Calculated properties

Compound  Space group  Theory  Cell volume per atom [A^3/atom]  lab value
ZrOS  R-3m  r2SCAN+D4  17.0  ZrOS (P213): volume 15.40 Å³/atom (diffraction)